Simulation summary

Crystal	Space group	System	Method	Remark	Result	measured
TiAg	Pm-3m	-	DFT (PBEsol)	-	magnetic moment 0.5 μB per atom	-
HfSiTa	#129	-	PET-OMat-S (machine-learned potential)	-	lowest optical phonon at the zone centre (negative if imaginary) 95.77 cm⁻¹	-
ordered AlAs0.5Sb0.5	#160	+0.5% uniaxial strain along [11-20]	DFT (r2SCAN)	-	energy relative to the unstrained cell 0.195 meV/atom; uniaxial stress, positive in tension 0.483 GPa	-
Bi2O2Se	#139	+3% biaxial strain in the (100) plane	PET-OMat-S (machine-learned potential)	without LO-TO splitting	highest zone-center phonon 402 cm⁻¹	-
B19 MoRh	-	+1.5% shear strain between [100] and [001]	PET-MAD-S 1.6 (machine-learned potential)	-	energy relative to the unstrained cell 0.983 meV/atom; shear stress 1.455 GPa	-
BeCd3S2Se2	#160	-	MS-PBEl	-	formation energy -0.6 eV per atom	-
Mg6O7Zn	#166	at 4 GPa	DFT (r2SCAN)	-	lattice constant a 2.954 Å; lattice constant c 50.62 Å; density 4.210 g/cm³; mean distance to the nearest neighbour 2.084 Å; shortest distance from O to its first shell of neighbours 2.071 Å; longest distance from O to its first shell of neighbours 2.120 Å	-
O2Si	#20	+1.2% shear strain between [100] and [010]	DFT (r2SCAN)	-	mean distance to the nearest neighbour 1.607 Å; shortest distance from O to its first shell of neighbours 1.602 Å; longest distance from O to its first shell of neighbours 1.614 Å	-
YCuIn	P63/mmc	-	DFT (PBEsol)	without LO-TO splitting	highest zone-center phonon 193 cm⁻¹	-
AlNTi3	#127	-	hybrid DFT (HSE06)	-	computed band gap 0.0 eV	-
Te	R-3	-	DFT-LDA	doubtful: it relaxed to a cell whose proportions differ from the given one's by over 8%; without LO-TO splitting	highest zone-center phonon 124 cm⁻¹	Te (trigonal, P3121): highest zone-centre phonon = 140 cm⁻¹ (300 K, Raman scattering)
CaCo2Ge2Y	#164	-	DFT (r2SCAN)	doubtful: it relaxed to a cell whose proportions differ from the given one's by over 8%	elastic constant C33 83.43 GPa; elastic constant C44 37.31 GPa; Poisson's ratio (Hill average) 0.342; longitudinal speed of sound in a polycrystal 4.746 km/s; transverse speed of sound in a polycrystal 2.327 km/s; elastic Debye temperature 291.4 K	-
BaSr2ZnSi2O8	P-3m1	-	DFT (r2SCAN)	without LO-TO splitting	highest zone-center phonon 1014 cm⁻¹	-
AgCdCuS4Si	#82	-	DFT (r2SCAN)	-	lowest optical phonon at the zone centre (negative if imaginary) 45.72 cm⁻¹; mean lattice thermal conductivity at 300 K 1.623 W/(m K); lattice thermal conductivity across the c axis at 300 K 1.750 W/(m K); lattice thermal conductivity along the c axis at 300 K 1.369 W/(m K); mean lattice thermal conductivity at 300 K with a single isotope of each element 1.629 W/(m K)	-
S2Se4Sn3	#156	-	rVV10	-	lowest optical phonon at the zone centre (negative if imaginary) 21.39 cm⁻¹	-
Sr3S2Se	P-3m1	-	PET-OMat-S (machine-learned potential)	-	shear modulus (Hill average) 30.03 GPa; Young's modulus (Hill average) 73.62 GPa; elastic constant C11 82.18 GPa; elastic constant C12 22.96 GPa; elastic constant C13 28.76 GPa; elastic constant C33 77.48 GPa	-